First-principles data

Compound, Space group, System, Theory, Remark, Result, experiment
TaSnS₃Se, "P3m1, trigonal", -, rVV10, -, volume 22.3 Å³ per atom, -
InBPSb, "R3m, rhombohedral", -, MACE-MPA-0 (machine-learned potential), -, volume 22.7 Å³ per atom, -
phosphorus (P), "P2/m, monoclinic", uniaxial strain ∥ [010]: +1%, HSE06+D3(BJ), -, computed band gap 0.00 eV, "unstrained P (black phosphorus (orthorhombic), Cmce): band gap 0.33 eV (4.4 K, scanning tunneling spectroscopy)"
Nb₈Te₃S, "I4mm, tetragonal", -, rVV10, -, energy of formation -0.35 eV per atom, -
YZnSn₂, "P4/nmm, tetragonal", (001) in-plane biaxial strain of -0.5%, hybrid DFT (HSE06), -, volume 23.1 Å³ per atom, -
SrMg₅Sb₄, "P3̄m1, trigonal", -, rMS-RPBEl, -, hole mass (harmonic mean over directions) 0.217 m_e, -
MoRh₂Zn, "P4/mmm, tetragonal", -, DFT (PBEsol), -, lowest optical phonon at the zone centre (negative if imaginary) 140.0 cm⁻¹, -
ZrIrCoAl, "F4̄3m, cubic", -, HISS, without LO-TO splitting, top optical phonon 284 cm⁻¹, -
Pt3Se8, R-3, -, r²SCAN+D3(BJ)-ATM, -, energy of formation -0.23 eV per atom, -
Sc₃C₂, "R3̄m, rhombohedral", -, SCAN, -, density of states within about 0.2 eV of the Fermi level 0.269 states/eV per atom, -
bismuth arsenate (BiAsO₄), "I4₁/a, tetragonal", (110) in-plane biaxial strain of -0.5%, DFT (r2SCAN), without LO-TO splitting, top optical phonon 811 cm⁻¹, -
MoVS2Se2, P3m1, at 3 GPa, HSE12s, -, computed band gap 0.00 eV, -
CaCo₂GeP, "I4mm, tetragonal", -, MACE-MPA-0 (machine-learned potential), -, volume 15.4 Å³ per atom, -
Cd₂Pb₃S₂Te₃, "R3m, rhombohedral", -, WC, doubtful: the gap is so narrow that the bands may be crossed or inverted, computed band gap 0.02 eV, -
Al₂BAs₃, "P3m1, trigonal", pressurized to 4.5 GPa, hybrid DFT (HSE06), -, computed band gap 1.40 eV, -
Ti₃InN, "Pm3̄m, cubic", (001) in-plane biaxial strain of -2%, DFT-LDA, doubtful, energy relative to the unstrained cell 4.659 meV/atom, -
hafnium tungstate (HfW₂O₈), "P3̄m1, trigonal", "(0001) biaxial strain, ε_∥ = +1.6%, ε_⊥ = 0", HSE06+D3, without LO-TO splitting, top optical phonon 1064 cm⁻¹, -
BaSrRh₂Co₂As₄, "C222, orthorhombic", -, hybrid DFT (HSE06), -, computed band gap 0.00 eV, -
Ca₂La₄Hf₂ON, "I4/mmm, tetragonal", -, hybrid DFT (HSE06), without LO-TO splitting, top optical phonon 412 cm⁻¹, -
In₆GaSbAs₆, "R3m, rhombohedral", -, DFT (r2SCAN), -, volume 28.6 Å³ per atom, -
Ga₃SbS₃, "Cm, monoclinic", -, DFT (PBEsol), -, energy of formation -0.46 eV per atom, -
Ta3NbTi2C6, P3m1, -, DFT (r2SCAN), -, density of states within about 0.4 eV of the Fermi level 0.300 states/eV per atom, -
C54 titanium digermanide, -, (100) in-plane biaxial strain of -2%, MS-PBEl, -, computed band gap 0.00 eV, "unstrained TiGe2 (Fddd): band gap 0 eV (metallic, no gap)"
GaAlS₃, "Cc, monoclinic", -, B1WC, -, computed band gap 3.30 eV, -
GaAl₄PAs₄, "Imm2, orthorhombic", -, GFN1-xTB (tight binding), -, volume 21.9 Å³ per atom, -
NbNi₂, "Immm, orthorhombic", -, DFT (PBEsol), without LO-TO splitting, top optical phonon 244 cm⁻¹, -
zirconium germanate (ZrGeO₄), "Cmmm, orthorhombic", (001) in-plane biaxial strain of +3%, DFT (r2SCAN), -, lattice constant a 6.719 Å; lattice constant b 6.878 Å; lattice constant c 3.008 Å; density 5.443 g/cm³; mean distance to the nearest neighbour 1.967 Å; shortest distance from Zr to its first shell of neighbours 2.065 Å, -
Hg5SeTe4, R3m, -, DFT (r2SCAN), without LO-TO splitting, top optical phonon 158 cm⁻¹, -
hexagonal Pd₂Ge, "P6̄2m, hexagonal", -, DFT (PBEsol), without LO-TO splitting, top optical phonon 245 cm⁻¹, -
In₂ZrF₆, "C2/m, monoclinic", uniaxial strain ∥ [100]: -1%, DFT (PBEsol), -, static permittivity 23.9, -
elpasolite-type NaK2GaF6, Fm-3m, -, DFT (PBEsol), -, energy of formation -2.84 eV per atom, -
Y₃Ru₂Ni, "P4/mmm, tetragonal", -, DFT (r2SCAN), without LO-TO splitting, top optical phonon 221 cm⁻¹, -